How well do first-principles methods describe C8H18I4Si2 (P-1)?

Volume: calculated: r²SCAN+rVV10 13.54 Å³/atom | expt.: 13.87 Å³/atom (293 K, diffraction)